At the LDA level, the (110) facet of chalcopyrite copper gallium diselenide (film thickness 7.9 Å) shows an electron affinity (EA) of 4.13 eV. In experiments on CuGaSe2 (I-42d), the electron affinity is 4 eV. According to PBE, tetragonal ZrHfGe<sub>2</sub>O<sub>8</sub> (I-4) has a volume per atom of 10.7 Å^3/atom. According to r2SCAN+rVV10, a free-standing 2D crystal of monoclinic ordered MoS<sub>1.5</sub>Se<sub>0.5</sub> (P2<sub>1</sub>/m) (3-layer slab) has a m<sub>e</sub>* of 0.58 m0. At the r²SCAN level, cubic Ca<sub>3</sub>PI<sub>3</sub> (I4<sub>1</sub>32) shows a computed widest gap in the density of states around E<sub>F</sub> of 2.471 eV and a computed ε(lowest unoccupied) − ε(highest occupied) of 2.471 eV. According to r²SCAN, the (010) facet of orthorhombic calcium chloride (Pnnm) (film thickness 12.8 Å) has an electron affinity (EA) of 2.22 eV. At the rev-vdW-DF2 level, rhombohedral GeSe (R3m) shows a volume per atom of 23.1 Å^3/atom. Experimentally, GeSe (Pnma) has a volume of 22.91 Å³/atom (diffraction). At the LDA level, a free-standing 2D crystal of hexagonal InTe (indium monotelluride) (P6<sub>3</sub>/mmc) (1 ML) shows an ionization potential (IP) of 5.69 eV. According to PBEsol, tetragonal CuYAs<sub>2</sub> (P4/nmm) has an average DOS within approximately ±0.2 eV of the Fermi level of 0.254 states/eV per atom. According to r²SCAN, the (110) surface of CaB6 (Pm-3m) (5.8 Å film) has an average distance from each atom to its closest neighbor of 1.838 Å, a separation of the film's two opposite outermost atomic planes of 4.627 Å and a shortest nearest-neighbor distance of 1.634 Å. At the LDA level, orthorhombic NiFeB<sub>2</sub> (Pmn2<sub>1</sub>) (remark: doubtful) shows an average DOS within approximately ±0.2 eV of the Fermi level of 0.267 states/eV per atom. According to r²SCAN, tetragonal ordered Sc<sub>0.5</sub>In<sub>0.5</sub>N (P4/mmm) has a K<sub>0</sub> of 198 GPa. At the AM05 level, orthorhombic SnZnPb<sub>6</sub>Se<sub>3</sub>Te<sub>5</sub> (Amm2) shows a heat of formation of -0.40 eV per atom. At the RPBE level, the (0001) facet of hexagonal NbC (niobium carbide) (P6<sub>3</sub>/mmc) (film thickness 11.1 Å) shows a vacuum work function of 3.44 eV. When NbC (Fm-3m) is measured, the work function is 3.8 eV. At the PBEsol level, the (001) facet of monoclinic ordered Sn<sub>0.25</sub>Ge<sub>0.75</sub> (C2/m) (slab thickness 14.3 Å, H-passivated) shows a z<sub>max</sub> − z<sub>min</sub> of the non-H nuclei in the slab of 13.02 Å and a smallest separation between two non-hydrogen atoms of 2.481 Å. According to r2SCAN+rVV10, ScGe2SbSe5 (P3m1) has a computed smallest direct gap of 0.749 eV. At the PBEsol level, a neutral Hf-on-Ti antisite in Ti2HfCN2 (I4/mmm) (30-atom cell, from the pure elements) (remark: doubtful) shows a defect formation enthalpy ΔH<sub>f</sub> of -0.16 eV. At the HSE06 level, a free-standing 2D crystal of trigonal H<sub>2</sub>P<sub>2</sub>ZrO<sub>6</sub> (P-3m1) (2-layer slab) shows a computed smallest direct gap of 6.109 eV. At the PBE+D3(BJ) level, Br<sub>I</sub><sup>0</sup> (site 1 of 3) in monoclinic ordered BiBr<sub>0.5</sub>I<sub>2.5</sub> (Cm) (vs. pure elements, 24 atoms/cell) shows a defect formation enthalpy ΔH<sub>f</sub> of -0.24 eV. At the PBE+D3(BJ) level, Cl<sub>Br</sub><sup>0</sup> in monoclinic VBrCl (Cm) (36-atom supercell) shows a total spin magnetic moment of the cell of 0.000 Bohr magnetons and a maximum local spin moment of 2.329 Bohr magnetons. According to PBEsol, Va<sub>Zn</sub><sup>0</sup> (site 3 of 4) in trigonal Zn<sub>4</sub>CdMgO<sub>6</sub> (P3m1) (vs. pure elements, 36 atoms/cell) has a defect formation enthalpy ΔH<sub>f</sub> of 5.24 eV. According to WC, Al4P3Sb (R3m) (remark: doubtful: the gap is so narrow that the bands may be crossed or inverted) has a computed E<sub>g</sub> of 0.04 eV. At the PBEsol level, η2-CuAl shows a volume per atom of 13.6 Å^3/atom. In the lab, it shows a volume of 14.03 Å³/atom (diffraction). According to LDA (VWN), the (110) surface of MnZn (Pm-3m) (10.4 Å film) has an average DOS within approximately ±0.2 eV of the Fermi level of 0.850 states/eV per atom, a spin polarization near E<sub>F</sub> of -58.90 % and a maximum local spin moment of 3.220 Bohr magnetons. According to HSE06@PBE, Na substituting for K (14-fold site) in K3Au3Sb2 (R-3m) (1 in 12) has a computed widest gap in the density of states around E<sub>F</sub> of 1.317 eV and a computed ε(lowest unoccupied) − ε(highest occupied) of 1.317 eV.